{"formula": "cubic InPdZr6", "sg": "Pm-3", "case": "neutral Zr antisite on the In site (Zr_In), 32-atom simulation cell", "xc": "MS-PBEl", "near-Fermi-level density of states (DOS, window half-width ≈ 0.4 eV) [states/eV per atom]": 1.150}
{"formula": "trigonal GaAl2In3As3Sb3", "sg": "P31m", "xc": "GAM", "longitudinal sound speed in the polycrystalline material [km s⁻¹]": 4.000, "polycrystalline transverse sound velocity [km s⁻¹]": 2.349, "Debye temperature (elastic) [K]": 246.7}
{"formula": "monoclinic NbHf2Sc3N6 (010)", "sg": "C2/m", "case": "d_slab = 9.4 Å", "xc": "r2SCAN", "average nearest-neighbor distance [Å]": 2.140, "slab thickness d between the centres of the outermost atoms [Å]": 7.732, "min. internuclear distance [Å]": 2.059}
{"formula": "MoCrC", "sg": "P3m1", "case": "neutral Cr-on-Mo antisite, 27-atom cell", "xc": "r2SCAN", "mean radial displacement of the defect's first coordination shell (positive outward) [Å]": -0.054, "largest displacement of a host atom [Å]": 0.054}
{"formula": "BaSn2F5I", "sg": "Pmma", "case": "O substituting for F (site 3 of 3), 1 in 20", "xc": "PBEsol", "substitution energy E_sub [eV]": 3.03}
{"formula": "YbVO4", "sg": "I41/amd", "xc": "PBEsol", "cell volume per atom [Å³/atom]": 12.6, "lab value": "volume 12.87 Å³/atom (diffraction)"}
{"formula": "orthorhombic CuPd3Fe (110)", "sg": "Cmcm", "case": "d_slab = 7.6 Å", "xc": "r2SCAN+rVV10", "near-Fermi-level density of states (DOS, window half-width ≈ 0.2 eV) [states/eV per atom]": 0.523, "maximum local spin moment [μB]": 3.592}
{"formula": "tetragonal Ga2SiS", "sg": "I-42d", "case": "Zn substituting for Ga (Zn_Ga), 1-in-20 replacement", "xc": "PBEsol", "substitution energy E_sub [eV]": 0.76}